Calculated properties

- MgMn4S4Te [I-4m2]: MACE-MPA-0 (machine-learned potential) C44 17.50 GPa, Poisson's ratio (Voigt–Reuss–Hill average) 0.368, isotropic aggregate V_P 4.197 km/s, polycrystalline transverse sound velocity 1.916 km/s, elastic Debye temperature θ_D 221.4 K
- Ca₂MgAu₂ [Immm, no. 71]: PBEsol minimum optical phonon frequency ω_min at the Γ point (imaginary modes negative) 55.91 cm⁻¹
- Ba₃ZnP₂O [P4/mmm, no. 123], under an applied pressure of 4.5 GPa: HLE17 harmonic mean of the directional hole effective masses 0.467 m_0
- 6H-ZnS [P63mc]: vdW-DF V/N 21.7 A^3/atom [measured: ZnS (10-layer polytype, P63mc): volume 19.76 Å³/atom (diffraction)]
- CoCd₂ [Fddd, no. 70]: PBEsol V/N 17.1 A^3/atom
- In₃Al₂N₄Sb [R3m, no. 160]: SevenNet-l3i5 (machine-learned potential) enthalpy of formation -0.07 eV per atom
- TaTi₃V₆W₂ [R3̄m, no. 166], ordered, space group R3̄m, 50% unlike pairs: N12 electronic DOS in a window of about ±0.4 eV centered on the Fermi energy 1.562 states/eV per atom
- Cd₃Zn₃Se₅Te [P3m1, no. 156], -0.8% biaxial strain parallel to (0001): HSE06 a 4.199 Å, c lattice constant 21.01 Å, crystallographic density D_x 5.465 g/cm³, mean nearest-neighbour distance 2.537 Å, shortest bond length from Se to its first coordination sphere 2.458 Å, longest Se–neighbour distance in the first coordination sphere 2.654 Å
- TiCo₄Ge₃ [I4/mmm, no. 139]: rMS-RPBEl net magnetic moment μ 0.47 μB per atom
- ilmenite-type magnesium metagermanate [R3̄, no. 148]: rev-vdW-DF2 V/N 9.9 A^3/atom [measured: volume 9.67 Å³/atom (diffraction)]
- Ba₂VO₃H [Immm, no. 71], under an applied pressure of 12 GPa: HSE06 longest V–neighbour distance in the first coordination sphere 1.959 Å, ΔV/V -9.208 %
- HgLi₂AcBi₂ [P3̄m1, no. 164]: TASK electronic DOS in a window of about ±0.2 eV centered on the Fermi energy 0.378 states/eV per atom
- CsVSe₂ [C2/c, no. 15], treated as non-magnetic: AM05 (remark: doubtful: it includes the strain energy of another functional's geometry) energy difference E − E_FM (reference initialized as FM) 12.23 meV per V atom
- PbGeSi4N8 [Pm]: MACE-MPA-0 (machine-learned potential) Voigt–Reuss–Hill shear modulus 67.92 GPa, polycrystalline Young's modulus (Hill) 175.7 GPa, Poisson's ratio (Voigt–Reuss–Hill average) 0.293, isotropic aggregate V_P 6.825 km/s, polycrystalline transverse sound velocity 3.692 km/s, elastic Debye temperature θ_D 535.8 K
- ScAuV₂O₇ [C2, no. 5]: HSE06 enthalpy of formation -2.37 eV per atom
- Ba₃Mn₂S₆ [I4/mmm, no. 139], FM ordering: PBEsol electronic DOS in a window of about ±0.4 eV centered on the Fermi energy 0.306 states/eV per atom, near-E_F spin polarization 68.44 %, largest local spin magnetic moment μ_spin 3.489 Bohr magnetons
- lead aluminate (PbAl₂O₄) [P2₁/m, no. 11], with the lattice vectors of CaAl₂O₄: HSE06 computed minimum direct energy gap 4.326 eV
- Pd₄Cu₅ [Immm, no. 71]: r2SCAN minimum optical phonon frequency ω_min at the Γ point (imaginary modes negative) 21.31 cm⁻¹
- IrPtCo6Si4 [Pm], +0.5% biaxial strain in the (001) plane: PBEsol+DMFT largest long-lived d-shell local moment in the paramagnetic state 0.388 Bohr magnetons, max. instantaneous d moment 1.425 Bohr magnetons, quasiparticle mass enhancement factor m*/m_b 1.554
- Ag₃CuBr₈ [R3̄m, no. 166]: PBEsol 589 nm reflectivity 30.80 %, index of refraction at 589 nm 1.150, k at 589 nm 1.423, index of refraction at 193 nm 2.299, k at 193 nm 1.012
- Ca₃Ni₂O₆ [R3̄c, no. 167]: PBEsol V/N 11.0 A^3/atom
- HgZn₂Cd₂STe₄ [P1, no. 1], ordered, space group P1, 67% unlike pairs: LC-ωPBE (remark: doubtful: it includes the strain energy of another functional's geometry) ΔE vs. C2 order -0.868 meV per atom
- half-Heusler VCoGe: rMS-RPBEl harmonic mean of the directional hole effective masses 1.386 m_0, relative energy E_rel (reference: P4/nmm structure) -362.4 meV per atom
- ZnAlGaSe₂Te₂ [C2, no. 5]: PBEsol V/N 26.8 A^3/atom